tetragonal ordered Nb2Se0.25S0.75 (space group I4mm, No. 107) by r²SCAN+D3(BJ) → cell volume per atom 17.4 Å³/atom
Mg4Y3Cu2 (space group C2/m) by r²SCAN → cell volume per atom 23.7 Å³/atom
cubic Al12Ni (space group Im-3, No. 204) by PBEsol → cell volume per atom 15.9 Å³/atom
tetragonal Co2GaNb2Sb (space group I-42d, No. 122) by HSE06 → cell volume per atom 16.0 Å³/atom
TaCo2B4 (space group Immm) by PET-OMat-S (machine-learned potential) → cell volume per atom 8.5 Å³/atom
trigonal CuMgP2Y (space group P3m1, No. 156) by HSE06 → cell volume per atom 19.0 Å³/atom
triclinic As4GeSiZn2 (space group P1, No. 1) by PET-OMat-S (machine-learned potential) → cell volume per atom 23.1 Å³/atom
hexagonal Ga3Ge2Sc3Zn (space group P-62m, No. 189) by PBEsol → cell volume per atom 17.2 Å³/atom
orthorhombic Nb2TlV3 (space group Amm2, No. 38) by PET-OMat-S (machine-learned potential) → cell volume per atom 16.7 Å³/atom
tetragonal CuMoNi2 (space group P4/mmm, No. 123) by SevenNet-0 (machine-learned potential) (remark: doubtful: it relaxed to a cell whose proportions differ from the given one's by over 8%) → cell volume per atom 12.3 Å³/atom
NaCl-type LaTe by BEEF-vdW → cell volume per atom 34.7 Å³/atom [measured: volume = 33.22 Å³/atom (diffraction)]
GaAlIn4P3Sb3 (space group Pmm2) by TM → cell volume per atom 27.5 Å³/atom